{"compound": "BiIn3Te6", "space_group": "P21/m, no. 11", "system": "freestanding sheet, 2 layers", "method": "r2SCAN+D3(BJ)", "IP [eV]": 4.6}
{"compound": "SrAs(100) slab", "space_group": "Immm, no. 71", "system": "13.7 Å film", "method": "DFT (r2SCAN)", "IP [eV]": 2.9}
{"compound": "Li3As(0001) slab", "space_group": "P63/mmc, no. 194", "system": "3.9 Å film", "method": "PBEsol+D3(BJ)", "IP [eV]": 2.5}
{"compound": "HNiOCl(010) slab", "space_group": "R3m, no. 160", "system": "6.5 Å film", "method": "DFT-PBEsol", "IP [eV]": 6.0}
{"compound": "ZrSe2", "space_group": "P63mc", "system": "sheet, 3 layers", "method": "TASK", "remark": "doubtful", "IP [eV]": 6.1, "experimental value": "ZrSe2 (P-3m1): ionisation energy = 6.12 eV (single crystal, (001) face, photoemission)"}
{"compound": "CaSn2Te3(001) slab", "space_group": "Immm, no. 71", "system": "13.4 Å film", "method": "DFT (r2SCAN)", "IP [eV]": 4.9}
{"compound": "PbHfO3(110) slab", "space_group": "C2/m, no. 12", "system": "11.2 Å film", "method": "DFT (r2SCAN)", "IP [eV]": 5.2}
{"compound": "NaSO4(001) slab", "space_group": "P-1, no. 2", "system": "5.8 Å film", "method": "DFT-PBEsol", "IP [eV]": 7.2}
{"compound": "GaAlTe3(010) slab", "space_group": "Cc, no. 9", "system": "12.6 Å film", "method": "hybrid DFT (HSE06)", "IP [eV]": 5.4}
{"compound": "BaAgSbSe3(001) slab", "space_group": "P21/m, no. 11", "system": "9.0 Å film", "method": "optPBE-vdW", "IP [eV]": 5.5}
{"compound": "CdCN2(110) slab", "space_group": "I-42d, no. 122", "system": "13.8 Å film", "method": "WC", "IP [eV]": 5.9}
{"compound": "BaCaAsF", "system": "thin (101)-oriented layer, about 8 Å thick (on the ordered crystal's own axes), with Zn for the outermost Ca", "method": "sX-LDA", "IP [eV]": 4.4}
{"compound": "MgCdSeTe(11-20) slab", "space_group": "R3m, no. 160", "system": "8.8 Å film", "method": "HISS+SOC", "IP [eV]": 6.2}
{"compound": "Sr2Sn", "space_group": "Pnma", "system": "(001) surface, 5.0 Å film", "method": "DFT-PBEsol", "IP [eV]": 0.8}
{"compound": "GaBiO4(010) slab", "space_group": "Cmmm, no. 65", "system": "10.1 Å film", "method": "v2-sregTM", "IP [eV]": 7.7}
{"compound": "Mg2PbF6(11-20) slab", "space_group": "P-31m, no. 162", "system": "10.6 Å film", "method": "hybrid DFT (HSE06)", "IP [eV]": 8.6}
{"compound": "InSbSe", "space_group": "Pm, no. 6", "system": "freestanding sheet, 2 layers", "method": "r2SCAN+rVV10", "remark": "doubtful", "IP [eV]": 4.9}
{"compound": "SnSe(110) slab", "space_group": "I4/mmm, no. 139", "system": "9.1 Å film", "method": "DFT-PBEsol", "IP [eV]": 4.4, "experimental value": "SnSe (orthorhombic (GeS-type, Pnma)): ionisation energy = 4.92 eV ((100) face, XPS secondary cut-off)"}
{"compound": "Sc3NO3", "space_group": "P21/m", "system": "(010) surface, 7.8 Å film", "method": "r2SCAN+D3(BJ)-ATM", "IP [eV]": 4.6}
{"compound": "Cd2Hg3S2Te3(11-20) slab", "space_group": "R3m, no. 160", "system": "8.8 Å film", "method": "HISS", "IP [eV]": 5.9}
{"compound": "Pb3Sn2SeTe4(110) slab", "space_group": "I4/mmm, no. 139", "system": "12.6 Å film", "method": "optPBE-vdW", "IP [eV]": 4.4}
{"compound": "ordered Rb0.5Li0.5Br(100) slab", "space_group": "P4/nmm, no. 129", "system": "10.0 Å film", "method": "TASK", "IP [eV]": 6.6}
{"compound": "SnHgS2(10-10) slab", "space_group": "P-3m1, no. 164", "system": "12.6 Å film", "method": "SOGGA", "IP [eV]": 5.4}
{"compound": "InP", "system": "thin (110)-oriented layer, about 10 Å thick", "method": "hybrid DFT (HSE06)", "IP [eV]": 5.6}
{"compound": "Al2MoO6", "space_group": "P42/mnm", "system": "(100) surface, 9.0 Å film", "method": "DFT (r2SCAN)", "IP [eV]": 7.6}
{"compound": "ScBiS2", "system": "(010) film, about 7 Å thick ({11-20} on the underlying hexagonal axes), with La for the outermost Sc", "method": "hybrid DFT (HSE06)", "remark": "doubtful: the cells may differ in a second way, such as a distortion that only some of them made, so their differences needn't come from the stated change", "IP [eV]": 3.0}
{"compound": "Y2CI2", "space_group": "R-3m", "system": "sheet, 1 layer", "method": "HSE06+D3", "IP [eV]": 5.6}
{"compound": "Ca2PbBr6", "system": "freestanding sheet", "method": "hybrid DFT (HSE06)", "IP [eV]": 7.7}
{"compound": "Rb2N3I(100) slab", "space_group": "P4/mbm, no. 127", "system": "12.4 Å film", "method": "HISS", "IP [eV]": 6.4}
{"compound": "MgSn2As2", "system": "thin (11-20)-oriented layer, about 8 Å thick (on the ordered crystal's own axes), with Pb for the outermost Sn", "method": "hybrid DFT (HSE06)", "IP [eV]": 4.7}
{"compound": "SrAg2S2", "space_group": "P-3m1", "system": "(0001) surface, 6.9 Å film", "method": "HISS+SOC", "IP [eV]": 5.2}
{"compound": "Ag2AlBO4(100) slab", "space_group": "I-4, no. 82", "system": "4.8 Å film", "method": "DFT-PBEsol", "IP [eV]": 5.2}